At the DFT-LDA level, As$_{10}$Te$_3$ (R-3m, no. 166) shows a DOS near E$_F$ (about ±0.4 eV) of 0.169 states/eV per atom.
At the r2SCAN meta-GGA level, Pt$_6$Mn$_5$Fe (C2/m, no. 12) (using the Ni$_6$Mn$_5$Fe cell parameters) (remark: doubtful: it relaxed to a cell whose proportions differ from the given one's by over 8%) shows a DOS near E$_F$ (about ±0.4 eV) of 0.569 states/eV per atom, a near-E$_F$ spin polarization of -4.96 % and a largest local spin magnetic moment μ$_{spin}$ of 3.706 μ_B.
According to optB88-vdW, BaW$_7$O$_9$ (P4/mmm, no. 123) has a DOS near E$_F$ (about ±0.4 eV) of 0.569 states/eV per atom.
At the rVV10 level, NbSn$_4$S$_6$Se$_4$ (P3m1, no. 156) (shear strain of +3.6% between the [11-20] and [1-100] directions) shows a DOS near E$_F$ (about ±0.4 eV) of 0.231 states/eV per atom, an E(ε) − E(0) of 3.938 meV/atom and a shear stress τ of 1.435 GPa.
At the DFT (PBEsol) level, Mn2CoPd9 (P4/mmm) shows a DOS near E$_F$ (about ±0.4 eV) of 1.075 states/eV per atom, a near-E$_F$ spin polarization of -16.71 % and a largest local spin magnetic moment μ$_{spin}$ of 3.828 μ_B.
According to r2SCAN meta-GGA, CoTi2O4 (Fd-3m) (remark: doubtful) has a DOS near E$_F$ (about ±0.4 eV) of 0.441 states/eV per atom, a near-E$_F$ spin polarization of -82.87 % and a largest local spin magnetic moment μ$_{spin}$ of 2.436 μ_B.
At the DFT (PBEsol) level, MnFeNi$_6$ (P4/mmm, no. 123) (pressure: 2 GPa) shows a DOS near E$_F$ (about ±0.4 eV) of 0.924 states/eV per atom, a near-E$_F$ spin polarization of -15.01 % and a largest local spin magnetic moment μ$_{spin}$ of 3.155 μ_B.
According to DFT (PBEsol), Lu$_3$MnFeSb$_3$O$_{14}$ (R-3m, no. 166) (using the La$_3$MnFeSb$_3$O$_{14}$ cell parameters) has a DOS near E$_F$ (about ±0.4 eV) of 0.240 states/eV per atom, a near-E$_F$ spin polarization of -28.51 % and a largest local spin magnetic moment μ$_{spin}$ of 4.433 μ_B.
According to HSE06 hybrid DFT, CrPt$_2$Zn (P4/mmm, no. 123) has a DOS near E$_F$ (about ±0.4 eV) of 0.506 states/eV per atom and a largest local spin magnetic moment μ$_{spin}$ of 3.500 μ_B.
At the HSE06 hybrid DFT level, Fe$_3$CoNi$_{12}$ (P4/mmm, no. 123) shows a DOS near E$_F$ (about ±0.4 eV) of 0.212 states/eV per atom, a near-E$_F$ spin polarization of -10.49 % and a largest local spin magnetic moment μ$_{spin}$ of 3.530 μ_B.
According to r2SCAN meta-GGA, MnCu$_4$Sn (R3m, no. 160) has a DOS near E$_F$ (about ±0.4 eV) of 0.184 states/eV per atom and a largest local spin magnetic moment μ$_{spin}$ of 4.320 μ_B. Measurements on MnCu4Sn (F-43m) find an ordered moment of 4.7 μB (for Mn, at 22 K, by neutron diffraction).
According to AM05, copper molybdate-III ((001)-plane biaxial strain: +2%, cell clamped out of plane) has a DOS near E$_F$ (about ±0.4 eV) of 0.434 states/eV per atom and a largest local spin magnetic moment μ$_{spin}$ of 0.002 μ_B.
According to HSE06 hybrid DFT, C14 TiCr2 (P63/mmc) has a DOS near E$_F$ (about ±0.4 eV) of 0.436 states/eV per atom.
According to TM, Mg4Ag2Au4InHg (P2/m) has a DOS near E$_F$ (about ±0.4 eV) of 0.257 states/eV per atom.
According to HSE06 hybrid DFT, Co$_2$Pt$_2$Ni$_3$Al$_7$ (P4/mmm, no. 123) (-2% (001) biaxial strain) has a DOS near E$_F$ (about ±0.4 eV) of 0.259 states/eV per atom, an E(ε) − E(0) of 7.245 meV/atom and an average in-plane normal stress (+ tensile, − compressive) of -5.183 GPa.
According to r2SCAN meta-GGA, indium antimonide (Cmcm, no. 63) (pressure: 1 GPa) has a DOS near E$_F$ (about ±0.4 eV) of 0.366 states/eV per atom.
At the r2SCAN+D3(BJ) level, SnW$_2$Se$_8$ (P-3m1, no. 164) shows a DOS near E$_F$ (about ±0.4 eV) of 0.593 states/eV per atom.
At the HISS level, ordered Hf$_{2.5}$Ti$_{0.5}$Rh$_4$In (P2/m, no. 10) (+1.2% (100) biaxial strain) shows a DOS near E$_F$ (about ±0.4 eV) of 0.433 states/eV per atom.
According to HSE06+D3(BJ), C$_{10}$H$_6$Cl$_2$AgI$_4$N$_2$ (P-1, no. 2) (using the C$_{10}$H$_6$Cl$_2$CuI$_4$N$_2$ cell parameters) has a DOS near E$_F$ (about ±0.4 eV) of 0.112 states/eV per atom.
At the DFT (PBEsol) level, Pd$_2$Cu$_{13}$ (P-1, no. 2) shows a DOS near E$_F$ (about ±0.4 eV) of 0.325 states/eV per atom, a modulus of rigidity (Hill average) of 56.39 GPa, a Hill Young's modulus E$_H$ of 152.7 GPa, an isotropic Poisson ratio (VRH) of 0.354, a longitudinal sound speed in the polycrystalline material of 5.054 km/s and an aggregate shear-wave velocity V$_S$ of 2.405 km/s.
At the r2SCAN meta-GGA level, ZrTi6Sn4 (R-3m) (+1% biaxial strain in the (0001) plane) shows a DOS near E$_F$ (about ±0.4 eV) of 1.002 states/eV per atom, an E(ε) − E(0) of 2.658 meV/atom and an average in-plane normal stress (+ tensile, − compressive) of 2.289 GPa.
According to r2SCAN meta-GGA, LaRu$_{12}$ (I4/mmm, no. 139) (using the LaFe$_{12}$ cell parameters) has a DOS near E$_F$ (about ±0.4 eV) of 1.089 states/eV per atom.
According to r2SCAN meta-GGA, MnFe$_4$Co$_2$Pd (P4$_2$/mmc, no. 131) has a DOS near E$_F$ (about ±0.4 eV) of 0.655 states/eV per atom, a near-E$_F$ spin polarization of -58.22 %, a largest local spin magnetic moment μ$_{spin}$ of 3.384 μ_B and a ΔE vs. I4/mmm order of -8.880 meV/atom.
According to DFT-LDA, Ta4Cr3C7 (R3) (spins 120° order) has a DOS near E$_F$ (about ±0.4 eV) of 0.449 states/eV per atom and a largest local spin magnetic moment μ$_{spin}$ of 0.001 μ_B.